First-principles data

DFT-PBEsol run on In2GaAl2P5 [Cm], (010) surface, 6.0 Å film finished: ionization potential = 5.5 eV
DFT-PBEsol run on epsilon-Hf3N2, (11-20) facet, 6.4-Å-thick slab finished: surface formation energy = 2.7 J m⁻²
PET-OMAD-S (machine-learned potential) run on ZnSiN2 [R3m] finished: formation energy = -0.6 eV per atom
DFT-PBE run on InGa2PSb2 [P3m1], neutral gallium antisite on the antimony site (next to 3 Ga and 1 In), 24-atom supercell, elemental reference states (remark: doubtful) finished: E_f = 0.9 eV
HSE06@PBE run on InGaS2 [R3m], 2D sheet, 4-layer stack (remark: doubtful) finished: ionization potential = 6.7 eV
PBE+D3 run on Si3As3N [P6_3/m] (remark: doubtful: it includes the strain energy of another functional's geometry) finished: formation energy = 0.0 eV per atom
DFT-PBEsol run on TaWMo2 [Cmm2], (010) facet, 9.1-Å-thick slab finished: vacuum work function = 4.7 eV
DFT-PBE run on K2MgZnF6 [I4/mmm], sodium substitutional on potassium, 1 of 6 replaced finished: substitution energy = 0.5 eV
rev-vdW-DF2 run on MnPSe3 [R-3] (remark: not the ground state) finished: total magnetic moment per atom = 0.9 μB per atom
PBE0@PBE run on SiO2 [I-4], (110) surface, 6.3 Å film finished: theoretical lowest direct bandgap = 6.047 eV; vs measured: bulk SiO2 (P42/mnm): optical gap = 8.75 eV (single crystal, 290 K, optical absorption threshold)
DFT-PBE run on TiIn [P4/mmm] (remark: doubtful: it includes the strain energy of another functional's geometry) finished: formation energy = -0.1 eV per atom
PW91 run on Li2SnN2 [P-3m1], (10-11) surface, 5.1 Å film finished: surface formation energy = 0.8 J m⁻²
PBEsol+D3(BJ) run on BiInSe3 [R3m], 2D sheet, 1 layer thick (remark: doubtful) finished: ionization potential = 6.1 eV
HSEsol run on In2TeS, 2D sheet finished: theoretical energy gap = 2.5 eV
DFT-PBE run on Ti2Ag [I4/mmm], (001) surface, 17.8 Å film finished: surface formation energy = 3.0 J m⁻²
PBE+D3 run on MgSbSe3 [R-3], sheet, 1 layer (remark: doubtful: it includes the strain energy of another functional's geometry) finished: formation energy = -0.4 eV per atom
DFT-PBE run on IrCuAl4 [I422] finished: lowest zone-center optical phonon frequency (negative if imaginary) = 125.2 cm⁻¹
MACE-MPA-0 (machine-learned potential) run on Ga2Al2GeO8 [C2/m] finished: volume per atom = 11 Å^3/atom
DFT-PBE run on Nb3CN2 [Immm] finished: density of electronic states g(E) within roughly 0.2 eV on either side of the Fermi level = 0.422 states/eV per atom
HSE06@PBE run on In2TeSe [C2/m], 2D sheet, 1 layer thick finished: theoretical energy gap = 2.0 eV
DFT-PBE run on CoPtGeSi [Pmc2_1] finished: density of electronic states g(E) within roughly 0.2 eV on either side of the Fermi level = 0.242 states/eV per atom
DFT (r2SCAN) run on Al3PAs2 [P3m1], (11-20) facet, 5.9-Å-thick slab (remark: doubtful: it includes the strain energy of another functional's geometry) finished: surface formation energy = 1.0 J m⁻²
DFT-PBEsol run on marcasite-type RuSb2, (010) facet, 6.7-Å-thick slab finished: average nearest-neighbor distance ⟨d_NN⟩ = 2.556 angstrom, height difference between the highest and lowest nuclei in the film = 5.301 angstrom, min. internuclear distance = 2.522 angstrom
PET-OMat-S (machine-learned potential) run on cubic InAs [F-43m], neutral indium vacancy, arsenic-rich, 32 atoms/cell finished: E_f = 2.7 eV
DFT-PBE run on Al6As5Sb [P3m1], neutral Al vacancy (site 4 of 6), 36-atom cell, from the pure elements finished: E_f = 3.2 eV
MS2 run on Ge3Si [R3m], (11-20) facet, H-passivated thin film, t = 4.0 Å finished: ionization potential = 5.2 eV
PET-OMat-S (machine-learned potential) run on tetragonal LaC2, (001) facet, 16.3-Å-thick slab finished: surface formation energy = 0.9 J m⁻²
DFT-PBEsol run on Co3Ir [P6_3/mmc] finished: density of electronic states g(E) within roughly 0.2 eV on either side of the Fermi level = 1.263 states/eV per atom, spin polarization near the Fermi level = -1.47 %, maximum site-projected spin moment = 1.524 μ_B
DFT (r2SCAN) run on La2NiZnSb4 [P-4m2], neutral zinc vacancy, 32-atom supercell, elemental reference states (remark: doubtful: it includes the strain energy of another functional's geometry) finished: E_f = 0.0 eV
optB88-vdW run on Zr3TaSe8 [P2/m], 2D sheet, 1 layer thick finished: density of electronic states g(E) within roughly 0.2 eV on either side of the Fermi level = 0.317 states/eV per atom
PBE+D3(BJ) run on AlGa2N3 [Imm2], (100) surface, 7.9 Å film finished: ionization potential = 5.5 eV
PBEsol+D3(BJ) run on Sn2AsPCl2 [Pm], 2D sheet, 3-layer stack (remark: doubtful) finished: electron affinity (EA) = 4.1 eV